When β-GaSe is calculated with DFT (LDA), the average volume per atom is 23.8 Å³/atom. In the lab, GaSe (P63/mmc) shows a volume of 24.24 Å³/atom (diffraction).
We ran DFT (PBE) on Ta6Co16Ge7 (Fm-3m) and found that its average volume per atom is 12.6 Å³/atom.